Calculated properties

With r2SCAN meta-GGA, we obtain for BeCd5Te6 (space group P3m1, trigonal) (+1.2% isotropic strain within the (11-20) plane) a harmonic average of the effective mass of holes over crystal directions of 0.290 m_0, a strain energy E_s of 1.786 meV atom⁻¹ and a ⟨σ_∥⟩ (tension positive) of 0.801 GPa.
With TPSS, we obtain for AgCuBi (space group I4/mmm, tetragonal) ([100] axis strained by +2.4%, remaining dimensions unchanged) a density of states N(E) averaged over approximately E_F ± 0.2 eV of 0.456 states/eV per atom.
Calculations on Li2AlBSe4 (space group I-4) with DFT (PBEsol) yield a theoretical direct gap E_g,dir of 2.431 eV.
With DFT (PBEsol), we obtain for Mg2InVO6 (space group R3, rhombohedral) a theoretical direct gap E_g,dir of 1.819 eV.
With MACE-MPA-0 (machine-learned potential), we obtain for Ta3Mn8Cd (space group P3m1, trigonal) a ΔH_f of -0.1 eV per atom.
With r²SCAN+D4, we obtain for C16H6S6 (space group C2/c, monoclinic) (at 1 GPa) an electron band mass of 2.58 m_0.
Calculations on VW3Se8 (space group Pmm2, orthorhombic) (-1.5% isotropic strain within the (010) plane) with GFN1-xTB (tight binding) yield a density of states N(E) averaged over approximately E_F ± 0.4 eV of 0.427 states/eV per atom, a strain energy E_s of 4.116 meV atom⁻¹ and a ⟨σ_∥⟩ (tension positive) of -2.500 GPa.
Calculations on Pt3Se4 (space group C2/m, monoclinic) with HSE12s yield a theoretical band gap of 0.0 eV.
Calculations on AlN (aluminium nitride) (space group Fm-3m, cubic) (uniaxial strain ε = -3% along [110]) with r2SCAN meta-GGA yield an average volume per atom of 8 Å³/atom. Experiment gives unstrained AlN (P63mc) a volume of 10.43 Å³/atom (diffraction).
With r²SCAN+SOC, we obtain for Ta6FeP2 (space group P-62m) an average volume per atom of 16 Å³/atom.
With GAM, we obtain for CrMnPd6 (space group P4/mmm, tetragonal) a density of states N(E) averaged over approximately E_F ± 0.2 eV of 1.312 states/eV per atom, a near-E_F spin polarization of 33.14 % and a largest atomic spin magnetic moment of 4.113 μB.
With DFT (PBEsol), we obtain for TlInZn2Bi2 (space group Cm, monoclinic) a density of states N(E) averaged over approximately E_F ± 0.4 eV of 0.417 states/eV per atom.